{"compound": "Zn3CdSe4", "space_group": "Amm2", "method": "hybrid DFT (HSE06)", "volumetric mass density [g/cm³]": 5.017, "average nearest-neighbor distance ⟨dNN⟩ [Å]": 2.482, "unit-cell parameter a [Å]": 4.117, "cell parameter along the b axis [Å]": 9.889, "c [Å]": 10.15, "mean bond length between the Se site and its 4 nearest neighbours [Å]": 2.523}
{"compound": "InGaBi2O8", "space_group": "P-1", "method": "DFT (r2SCAN)", "volumetric mass density [g/cm³]": 7.989, "average nearest-neighbor distance ⟨dNN⟩ [Å]": 2.044, "unit-cell parameter a [Å]": 4.862, "cell parameter along the b axis [Å]": 5.775, "c [Å]": 5.866, "mean bond length between the Bi site and its 6 nearest neighbours [Å]": 2.102}
{"compound": "Ba4Mg2Sb3As", "space_group": "Cm", "method": "DFT (r2SCAN)", "volumetric mass density [g/cm³]": 4.623, "average nearest-neighbor distance ⟨dNN⟩ [Å]": 3.064, "unit-cell parameter a [Å]": 18.05, "cell parameter along the b axis [Å]": 4.813, "c [Å]": 8.585, "lattice angle β of the conventional cell [°]": 90.58}
{"compound": "MgNbGa2", "space_group": "P4/mmm", "method": "DFT (r2SCAN)", "volumetric mass density [g/cm³]": 6.470, "average nearest-neighbor distance ⟨dNN⟩ [Å]": 2.829, "unit-cell parameter a [Å]": 4.125, "c [Å]": 3.871, "mean bond length between the Nb site and its 12 nearest neighbours [Å]": 2.858}
{"compound": "zinc metasilicate", "space_group": "R-3c", "method": "DFT (r2SCAN)", "volumetric mass density [g/cm³]": 4.400, "average nearest-neighbor distance ⟨dNN⟩ [Å]": 1.688, "unit-cell parameter a [Å]": 5.022, "c [Å]": 14.67, "mean bond length between the Si site and its 3 nearest neighbours [Å]": 1.582, "observed": "ZnSiO3 (amorphous): density 3.86 g/cm³ (glass)"}
{"compound": "WRu3", "space_group": "P6_3/mmc", "method": "DFT (r2SCAN)", "volumetric mass density [g/cm³]": 14.40, "average nearest-neighbor distance ⟨dNN⟩ [Å]": 2.683, "unit-cell parameter a [Å]": 5.468, "c [Å]": 4.339, "mean bond length between the W site and its 12 nearest neighbours [Å]": 2.709}
{"compound": "cadmium tin nitride", "space_group": "I-42d", "method": "DFT (r2SCAN)", "volumetric mass density [g/cm³]": 6.897, "average nearest-neighbor distance ⟨dNN⟩ [Å]": 2.119, "unit-cell parameter a [Å]": 5.080, "c [Å]": 9.672, "mean bond length between the Sn site and its 4 nearest neighbours [Å]": 2.068}
{"compound": "BaCuP", "space_group": "P6_3/mmc", "method": "DFT (r2SCAN)", "volumetric mass density [g/cm³]": 5.502, "average nearest-neighbor distance ⟨dNN⟩ [Å]": 2.727, "unit-cell parameter a [Å]": 4.194, "c [Å]": 9.190, "mean bond length between the Cu site and its 3 nearest neighbours [Å]": 2.421, "observed": "a = 4.239 Å (X-ray diffraction)"}
{"compound": "Y2Cu3Si", "space_group": "R-3m", "method": "DFT (r2SCAN)", "volumetric mass density [g/cm³]": 6.569, "average nearest-neighbor distance ⟨dNN⟩ [Å]": 2.742, "unit-cell parameter a [Å]": 5.235, "c [Å]": 12.67, "mean bond length between the Cu site and its 12 nearest neighbours [Å]": 2.832}
{"compound": "Ti3Zn2In", "space_group": "P4/mmm", "method": "DFT (r2SCAN)", "volumetric mass density [g/cm³]": 6.551, "average nearest-neighbor distance ⟨dNN⟩ [Å]": 2.765, "unit-cell parameter a [Å]": 2.881, "c [Å]": 11.89, "mean bond length between the Ti site and its 12 nearest neighbours [Å]": 2.857}
{"compound": "GeTiO4", "space_group": "Cc", "system": "+1% biaxial strain in the (100) plane", "method": "DFT (r2SCAN)", "volumetric mass density [g/cm³]": 2.478, "average nearest-neighbor distance ⟨dNN⟩ [Å]": 1.746, "min. O–1NN distance [Å]": 1.733, "distance from O to its farthest first-shell neighbor [Å]": 1.805, "strain along the (100) plane normal [%]": 0.139}
{"compound": "Mg2GeSiP4", "space_group": "I-4", "method": "DFT (r2SCAN)", "volumetric mass density [g/cm³]": 2.644, "average nearest-neighbor distance ⟨dNN⟩ [Å]": 2.335, "unit-cell parameter a [Å]": 5.744, "c [Å]": 10.40, "mean bond length between the P site and its 4 nearest neighbours [Å]": 2.418}
{"compound": "TaVCu6Zn4", "space_group": "I4/mmm", "method": "DFT (r2SCAN)", "volumetric mass density [g/cm³]": 9.435, "average nearest-neighbor distance ⟨dNN⟩ [Å]": 2.583, "unit-cell parameter a [Å]": 3.770, "c [Å]": 21.67, "average nearest-neighbor distance around Ta (CN = 12) [Å]": 2.683, "average nearest-neighbor distance around V (CN = 12) [Å]": 2.683}
{"compound": "ZrNbSi2", "space_group": "P2_1/m", "method": "DFT (r2SCAN)", "volumetric mass density [g/cm³]": 6.065, "average nearest-neighbor distance ⟨dNN⟩ [Å]": 2.550, "unit-cell parameter a [Å]": 5.179, "cell parameter along the b axis [Å]": 3.763, "c [Å]": 6.753, "lattice angle β of the conventional cell [°]": 91.41}
{"compound": "Ta3Hg", "space_group": "Pm-3n", "method": "DFT (r2SCAN)", "volumetric mass density [g/cm³]": 16.89, "average nearest-neighbor distance ⟨dNN⟩ [Å]": 2.711, "unit-cell parameter a [Å]": 5.267, "mean bond length between the Hg site and its 12 nearest neighbours [Å]": 2.945}
{"compound": "Ga3AlSeS5", "space_group": "Cm", "method": "DFT (r2SCAN)", "volumetric mass density [g/cm³]": 3.519, "average nearest-neighbor distance ⟨dNN⟩ [Å]": 2.277, "unit-cell parameter a [Å]": 12.51, "cell parameter along the b axis [Å]": 3.688, "c [Å]": 10.78, "lattice angle β of the conventional cell [°]": 115.5}